Simulation summary

Ba2SnGe [Amm2] (+1.5% biaxial strain in the (001) plane) was studied in optB88-vdW, where its volume equals 38.6 Å³ per atom.

Within LDA, 3R-ZnIn2S4 is found to have a volume of 21.7 Å³ per atom. In experiments on it, the volume is 22.65 Å³/atom (diffraction).